Calculated properties

Q: What does HLE17 give for hexagonal CoLa [#194] (remark: doubtful: the run may have ended in a false, metastable or unconverged electronic or spin state)?
A: The net magnetic moment μ is 0.07 μB per atom.

Task: estimate the r2SCAN+D3(BJ)-ATM+SOC result for triclinic C10H14O4Pt [#2] (remark: doubtful).
Answer: directionally averaged hole effective mass (harmonic mean) 2.878 m0

Q: What does vdW-DF-cx give for orthorhombic GaAlS2Se [#36] (+0.8% biaxial strain parallel to (010))?
A: The electron band mass is 0.42 m0.

Task: estimate the AM05 result for monoclinic NiPdNa2O4 [#10] (magnetic moments in a 120° spiral).
Answer: N(E) within ~0.4 eV of EF 0.427 states/eV per atom, maximum spin magnetic moment on a single atom 1.379 μB and total energy relative to the ferromagnetically initialised calculation 19.00 meV per Ni atom

Task: estimate the PET-OMat-S (machine-learned potential) result for rhombohedral Zn5CdS4Te2 [#146].
Answer: bulk modulus B0 56 GPa

Task: estimate the r2SCAN result for orthorhombic Co2FeTa2 [#71] (lattice fixed to that of Zr2FeCo2).
Answer: N(E) within ~0.2 eV of EF 0.943 states/eV per atom, spin polarisation of the electronic states near the Fermi level -9.43 % and maximum spin magnetic moment on a single atom 2.784 μB

Task: estimate the PET-OMat-S (machine-learned potential) result for tetragonal Li5PTe [#123] (lattice fixed to that of Li5PSe).
Answer: G_VRH 40.65 GPa, E_Hill 96.75 GPa, C11 125.9 GPa, C12 -1.12 GPa, C13 34.46 GPa and C33 81.38 GPa

Task: estimate the r2SCAN result for rhombohedral Sb4MnSe8 [#166] (+2.4% biaxial strain parallel to (0001)).
Answer: N(E) within ~0.4 eV of EF 0.417 states/eV per atom, spin polarisation of the electronic states near the Fermi level 12.19 %, maximum spin magnetic moment on a single atom 4.271 μB, E_strain 7.639 meV atom⁻¹ and mean in-plane stress (negative in compression) 1.932 GPa

Task: estimate the LDA result for wurtzite CdSe [#186].
Answer: V/N 27.8 Å^3/atom
When it is measured, the volume is 28.05 Å³/atom (diffraction).

Task: estimate the PBEsol result for RuCo3Ag [R3m].
Answer: N(E) within ~0.2 eV of EF 1.188 states/eV per atom, spin polarisation of the electronic states near the Fermi level -38.39 % and maximum spin magnetic moment on a single atom 1.666 μB

Q: What does r2SCAN give for tetragonal Ni3Ir5 [#119] (-0.8% biaxial strain parallel to (001))?
A: The V/N is 12.9 Å^3/atom.

Q: What does r2SCAN give for monoclinic SnAuCu4 [#5]?
A: The N(E) within ~0.2 eV of EF is 0.255 states/eV per atom.

Q: What does B3LYP give for trigonal AlAgS2 [#156]?
A: The calculated band gap is 3.01 eV.
Experiment gives AlAgS2 (I-42d) a band gap of 3.13 eV (single crystal, room-temperature gap).

Task: estimate the PBEsol result for orthorhombic PtCo2Fe5 [#22] (lattice fixed to that of Fe5Co2Ni).
Answer: N(E) within ~0.2 eV of EF 1.500 states/eV per atom, spin polarisation of the electronic states near the Fermi level 1.49 % and maximum spin magnetic moment on a single atom 2.230 μB

Q: What does HSE12 give for Li2AgAsSeS3 [Cm]?
A: The calculated band gap is 2.80 eV.

Q: What does rVV10 give for trigonal MoW3S6Se2 [#156]?
A: The calculated band gap is 0.36 eV.

Q: What does PBEsol give for cubic ordered FeAl1.5Ga0.5 [#227]?
A: The bulk modulus B0 is 150 GPa.

Task: estimate the SevenNet-l3i5 (machine-learned potential) result for tetragonal Ag2BaAs2 [#139] (at 1 gigapascals).
Answer: V/N 23.8 Å^3/atom
As measured, Ag2BaAs2 (I4/mmm) at ambient pressure has a volume of 23.02 Å³/atom (295 K, diffraction).

Task: estimate the r2SCAN+rVV10 result for rhombohedral MnCa2Br6 [#148].
Answer: a-axis lattice constant 7.093 Å, lattice parameter c 18.77 Å, crystallographic density Dx 3.743 g/cm³ and mean distance to the closest neighbouring atom 2.748 Å

Task: estimate the optB88-vdW result for CdSc2O4 [Fd-3m] (at 4 GPa) (remark: doubtful).
Answer: directionally averaged hole effective mass (harmonic mean) 0.902 m0

Q: What does PBEsol give for rhombohedral CaBa2B2O6 [#166]?
A: The bulk modulus B0 is 88 GPa.

Q: What does MS-PBEl give for rhombohedral GaIn3Ge4O14 [#166] (remark: doubtful: it includes the strain energy of another functional's geometry)?
A: The formation enthalpy is -1.53 eV atom⁻¹.

Task: estimate the r2SCAN result for monoclinic Al4Cu2Pt [#12] (lattice fixed to that of CoCu2Al4).
Answer: mean distance to the closest neighbouring atom 2.543 Å and ⟨dNN⟩ (Pt site, 12-fold coordination) 2.688 Å

Q: What does HSE06 give for wolframite WNiO4 (uniaxial strain ε = +1.5% along [010])?
A: The longest center-to-vertex distance in the O coordination polyhedron is 2.122 Å and the mean ε_trans is -0.460 %.

Q: What does PET-OMat-S (machine-learned potential) give for tetragonal Cu3Mg2Ba [#123]?
A: The C44 is 18.62 GPa, the νH is 0.320, the vL (polycrystal) is 3.655 km/s, the shear sound speed (polycrystalline) is 1.879 km/s and the θD^el is 230.6 K.

Task: estimate the r2SCAN result for SrO6Br2 [C2/c].
Answer: shear sound speed (polycrystalline) 2.216 km/s and θD^el 288.0 K

Task: estimate the PET-OMAD-S+D3(BJ) (machine-learned potential) result for monoclinic Al2Se3S2 [#8] (uniaxial strain ε = +2% along [010]).
Answer: E_strain 2.925 meV atom⁻¹ and uniaxial normal stress (compression negative) 2.231 GPa

Task: estimate the SCAN+rVV10 result for NpFe2Si2 [I4/mmm] (+4.5% biaxial strain in the (001) plane, other dimensions held) (remark: doubtful).
Answer: N(E) within ~0.2 eV of EF 1.058 states/eV per atom, spin polarisation of the electronic states near the Fermi level -53.47 % and maximum spin magnetic moment on a single atom 3.511 μB

Task: estimate the PBEsol result for trigonal PbLi2F6 [#162] (remark: doubtful).
Answer: directionally averaged hole effective mass (harmonic mean) 5.655 m0

Q: What does rVV10 give for triclinic C4H5N3O5 [#2] (-2.4% biaxial strain parallel to (001))?
A: The E_strain is 1.376 meV atom⁻¹ and the mean in-plane stress (negative in compression) is -0.967 GPa.

Q: What does optB88-vdW give for orthorhombic PdBaS2 [#63] (-1% biaxial strain parallel to (001)) (remark: doubtful: the gap is so narrow that the bands may be inverted)?
A: The electron band mass is 0.53 m0.

Q: What does HSEsol give for orthorhombic PdRu3Zr2Si2Ge [#38]?
A: The calculated band gap is 0.00 eV.